lead dioxide (PbO<sub>2</sub>) [I4<sub>1</sub>/amd], -1.5% equibiaxial strain in (100); r2SCAN meta-GGA; volume 15.7 A^3/atom [experiment: unstrained PbO2 (P42/mnm): volume 13.87 Å³/atom (diffraction)]
Hf<sub>2</sub>TiSi<sub>6</sub> [C222]; DFT (PBEsol); volume 15.2 A^3/atom
wurtzite-derived beryllium silicon nitride, -0.8% equibiaxial strain in (001); PET-OMat-S (machine-learned potential); volume 8.4 A^3/atom [experiment: unstrained BeSiN2 (Pna21): volume 8.36 Å³/atom (diffraction)]
Cr<sub>6</sub>O [P-31m]; DFT (PBEsol); volume 10.6 A^3/atom
In<sub>3</sub>Al<sub>2</sub>AsSb<sub>4</sub> [R3m]; PBEsol0+SOC; volume 30.4 A^3/atom
TaIrCoAl [R3m], -1% equibiaxial strain in (110); MACE-MPA-0 (machine-learned potential); volume 14.1 A^3/atom
PbBiO<sub>2</sub>F [P2<sub>1</sub>/m]; r2SCAN meta-GGA; volume 18.2 A^3/atom
Ca3MgPAsI2 [Pm]; HSE06 hybrid DFT; volume 29.7 A^3/atom
Ba<sub>4</sub>MgAl [P4/mmm]; HISS; volume 48.3 A^3/atom
ZnPb<sub>2</sub>Sn<sub>2</sub>Te<sub>5</sub> [Imm2]; SevenNet-l3i5 (machine-learned potential); volume 32.2 A^3/atom
NbIr [P4/mmm], -0.5% uniaxial strain parallel to [100]; r2SCAN meta-GGA; volume 15.8 A^3/atom [experiment: unstrained NbIr (P4/mmm): volume 15.66 Å³/atom (diffraction)]
Co<sub>3</sub>NiCu<sub>2</sub>Sn<sub>2</sub> [Fmmm]; DFT (PBEsol); volume 12.7 A^3/atom
Sb<sub>4</sub>S<sub>3</sub>SeTe<sub>2</sub> [R3m]; r2SCAN+D3(BJ); volume 27.3 A^3/atom
Ca2LaO3 [P-3m1]; r2SCAN meta-GGA; volume 14.9 A^3/atom
CsRbAs<sub>2</sub>H<sub>2</sub> [Cm]; r2SCAN+D4; volume 27.4 A^3/atom
W<sub>7</sub>Ge [Pm-3]; MACE-MPA-0 (machine-learned potential); volume 15.8 A^3/atom
BaAlGa<sub>2</sub>Si [I4mm]; DFT-LDA; volume 21.3 A^3/atom
Ni<sub>6</sub>TaSb [Cmmm]; vdW-DF2; volume 13.7 A^3/atom
Zn<sub>4</sub>Hg<sub>2</sub>Se<sub>2</sub>TeS<sub>3</sub> [C2]; Stillinger-Weber (force field); volume 24.0 A^3/atom
MgB<sub>2</sub>GeN<sub>4</sub> [I-42m]; rev-vdW-DF2; volume 8.6 A^3/atom
Hf<sub>3</sub>Zr<sub>3</sub>AuSn [R3]; PET-OMat-S (machine-learned potential); volume 21.3 A^3/atom
CaIn<sub>4</sub>Bi<sub>2</sub> [C2/m]; HSE06 hybrid DFT; volume 28.4 A^3/atom
HfZr<sub>2</sub>TiN<sub>4</sub> [Pmm2]; GAM; volume 11.5 A^3/atom
BiTeF [R-3m]; PET-MAD-S 1.6 (machine-learned potential); volume 26.5 A^3/atom